Calculations on tetragonal cesium indium sulfide (CsInS2) in No. 122 with PET-OMAD-S (machine-learned potential) yield a C44 of 8.58 GPa.

Calculations on tetragonal gallium aluminum phosphide (Ga2AlP3) in No. 119 (using the Ga2AlAs3 cell parameters) with PET-MAD-S 1.6+D3(BJ) (machine-learned potential) yield a C44 of 54.44 GPa.

With PBE, we obtain for tetragonal yttrium cadmium bismuth oxide (YCd4BiO4) in No. 123 a C44 of 26.70 GPa.

Calculations on trigonal VSi3C4 in No. 156 with MACE-MPA-0 (machine-learned potential) yield a C44 of 77.86 GPa, a ν_VRH of 0.276, an aggregate compressional wave velocity VP of 9.791 km/s, an isotropic aggregate VS of 5.447 km/s and an elastic Debye temperature θD of 815.5 K.

With PBEsol+D3, we obtain for trigonal indium gallium antimonide (InGaSb2) in No. 156 (remark: doubtful) a C44 of 19.66 GPa, a ν_VRH of 0.295, a Vickers hardness HV from an empirical formula of 3.549 GPa, an aggregate compressional wave velocity VP of 3.783 km/s, an isotropic aggregate VS of 2.040 km/s and an elastic Debye temperature θD of 214.8 K.

With SevenNet-l3i5 (machine-learned potential), we obtain for trigonal GaSbO4 in No. 152 a C44 of 14.64 GPa, a ν_VRH of 0.262, an aggregate compressional wave velocity VP of 2.966 km/s, an isotropic aggregate VS of 1.684 km/s and an elastic Debye temperature θD of 219.5 K.

With PET-MAD-S 1.6 (machine-learned potential), we obtain for trigonal scandium yttrium nitride (ScYN2) in No. 156 a C44 of 137.4 GPa, a ν_VRH of 0.179, an aggregate compressional wave velocity VP of 8.132 km/s, an isotropic aggregate VS of 5.085 km/s and an elastic Debye temperature θD of 709.5 K.

With PET-OMat-S (machine-learned potential), we obtain for trigonal Fe-Co-Ni-Ga compound Fe3Co4Ni2Ga3 in No. 164 a C44 of 43.66 GPa, a ν_VRH of 0.382, an aggregate compressional wave velocity VP of 5.250 km/s, an isotropic aggregate VS of 2.295 km/s and an elastic Debye temperature θD of 338.9 K.

With PBEsol, we obtain for cubic zinc tantalum oxide (Zn2Ta2O7) in No. 227 a C44 of 64.45 GPa, a ν_VRH of 0.287, an aggregate compressional wave velocity VP of 5.705 km/s, an isotropic aggregate VS of 3.119 km/s and an elastic Debye temperature θD of 452.8 K.

With PET-MAD-S 1.6+D3(BJ) (machine-learned potential), we obtain for CdZnAsI in R3m a C44 of 6.44 GPa, a ν_VRH of 0.338, an aggregate compressional wave velocity VP of 3.016 km/s, an isotropic aggregate VS of 1.491 km/s and an elastic Debye temperature θD of 160.2 K.

With PET-MAD-S 1.6 (machine-learned potential), we obtain for rhombohedral indium gallium aluminum arsenide (In2Ga2AlAs5) in No. 160 a C44 of 29.84 GPa.

Measurements on MgGeO3 (ilmenite structure, R-3) find a longitudinal speed of sound of 7.97 km/s (polycrystal) and a transverse speed of sound of 4.21 km/s (polycrystal). With rigid-ion Morse (force field), we obtain for rhombohedral MgGeO3 in No. 155 a C44 of 87.76 GPa, a ν_VRH of 0.289, an aggregate compressional wave velocity VP of 8.141 km/s, an isotropic aggregate VS of 4.432 km/s and an elastic Debye temperature θD of 688.0 K.

With PET-OMat-S (machine-learned potential), we obtain for Mg4Cd4S5Se3 in R3m a C44 of 14.64 GPa, a ν_VRH of 0.349, an aggregate compressional wave velocity VP of 4.382 km/s, an isotropic aggregate VS of 2.111 km/s and an elastic Debye temperature θD of 238.5 K.

Calculations on rhombohedral yttrium scandium gallium nitride (YSc2Ga2N5) in No. 166 with MACE-MPA-0 (machine-learned potential) yield a C44 of 77.04 GPa, a ν_VRH of 0.303, an aggregate compressional wave velocity VP of 7.170 km/s, an isotropic aggregate VS of 3.811 km/s and an elastic Debye temperature θD of 564.1 K.

Calculations on trigonal yttrium scandium indium nitride (YScInN3) in No. 156 with PET-OMat-S (machine-learned potential) yield a C44 of 75.28 GPa, a ν_VRH of 0.262, an aggregate compressional wave velocity VP of 6.796 km/s, an isotropic aggregate VS of 3.859 km/s and an elastic Debye temperature θD of 542.2 K.

Calculations on Ge2Si3C3Sn2 in R3m with MACE-MPA-0 (machine-learned potential) yield a C44 of 7.43 GPa.

With PET-OMAD-S (machine-learned potential), we obtain for rhombohedral beryllium mercury cadmium telluride (BeHg2Cd2Te5) in No. 160 a C44 of 12.97 GPa.

Calculations on tetragonal CdHgSTe in No. 123 with PET-MAD-S 1.6 (machine-learned potential) yield a C44 of 24.99 GPa.

With SevenNet-0 (machine-learned potential), we obtain for LaLuGa2O6 in P4/mmm a C44 of 19.90 GPa, a ν_VRH of 0.384, an aggregate compressional wave velocity VP of 5.570 km/s, an isotropic aggregate VS of 2.421 km/s and an elastic Debye temperature θD of 360.7 K.

Calculations on trigonal GeSSe in No. 156 with PET-MAD-S 1.6+D3(BJ) (machine-learned potential) yield a C44 of 8.41 GPa.

Calculations on rhombohedral yttrium gallium nitride (Y3GaN4) in No. 166 with SevenNet-0 (machine-learned potential) yield a C44 of 67.63 GPa, a ν_VRH of 0.371, an aggregate compressional wave velocity VP of 5.976 km/s, an isotropic aggregate VS of 2.703 km/s and an elastic Debye temperature θD of 380.7 K.

With MACE-MPA-0+D3(BJ) (machine-learned potential), we obtain for AlIn2GaO6 in R3 a C44 of 77.28 GPa, a ν_VRH of 0.309, an aggregate compressional wave velocity VP of 6.821 km/s, an isotropic aggregate VS of 3.586 km/s and an elastic Debye temperature θD of 537.0 K.

In experiments on unstrained GaN (P63mc), the C44 is 105 GPa (single crystal, 300 K), the Poisson's ratio is 0.255 (isotropic average of measured elastic constants), the transverse speed of sound is 4.444 km/s (single crystal, average of measured single-crystal elastic constants) and the Debye temperature is 600 K (298 K). In experiments on unstrained GaN (wurtzite, P63mc), the longitudinal speed of sound is 8 km/s. With MACE-MPA-0 (machine-learned potential), we obtain for wurtzite GaN in P63mc (on the lattice of AlN) a C44 of 78.86 GPa, a ν_VRH of 0.318, an aggregate compressional wave velocity VP of 7.339 km/s, an isotropic aggregate VS of 3.790 km/s and an elastic Debye temperature θD of 573.7 K.

With PET-OMat-S (machine-learned potential), we obtain for rhombohedral zirconium tantalum carbide (ZrTa6C7) in No. 166 a C44 of 215.2 GPa.

With EAM (force field), we obtain for CoPtNi6 in P4/mmm a C44 of 112.3 GPa, a ν_VRH of 0.330, an aggregate compressional wave velocity VP of 5.111 km/s, an isotropic aggregate VS of 2.577 km/s and an elastic Debye temperature θD of 384.9 K.

With MACE-MPA-0 (machine-learned potential), we obtain for hexagonal barium gallium nitride (Ba6GaN5) in No. 193 a C44 of 10.09 GPa and a ν_VRH of 0.343.

Calculations on ZrNb2CN2 in P3m1 with PET-OMAD-S (machine-learned potential) yield a C44 of 171.3 GPa, a ν_VRH of 0.288, an aggregate compressional wave velocity VP of 7.476 km/s, an isotropic aggregate VS of 4.076 km/s and an elastic Debye temperature θD of 606.0 K.

Calculations on rhombohedral indium gallium phosphide (In3Ga4P7) in No. 160 with GFN1-xTB (tight binding) yield a C44 of 29.11 GPa.

Calculations on tetragonal In2NP in No. 115 with MACE-MPA-0 (machine-learned potential) yield a C44 of 33.63 GPa, a ν_VRH of 0.346, a Vickers hardness HV from an empirical formula of 3.986 GPa, an aggregate compressional wave velocity VP of 4.486 km/s, an isotropic aggregate VS of 2.176 km/s and an elastic Debye temperature θD of 266.2 K.

When CsPbBr3 (Pm-3m) is measured, the C44 is 2.45 GPa (at 420 K, by inelastic neutron scattering, on a single crystal). With PBEsol, we obtain for cubic CsPbBr3 in No. 221 a C44 of 4.05 GPa, a ν_VRH of 0.321, an aggregate compressional wave velocity VP of 2.631 km/s, an isotropic aggregate VS of 1.351 km/s and an elastic Debye temperature θD of 131.3 K.

With MACE-MPA-0+D3(BJ) (machine-learned potential), we obtain for rhombohedral indium aluminum oxide (In3AlO6) in No. 146 a C44 of 76.51 GPa.

Calculations on rhombohedral Hf3Si3N8 in No. 166 with PET-MAD-S 1.6+D3(BJ) (machine-learned potential) yield a C44 of 79.49 GPa, a ν_VRH of 0.339, an aggregate compressional wave velocity VP of 6.607 km/s, an isotropic aggregate VS of 3.260 km/s and an elastic Debye temperature θD of 496.2 K.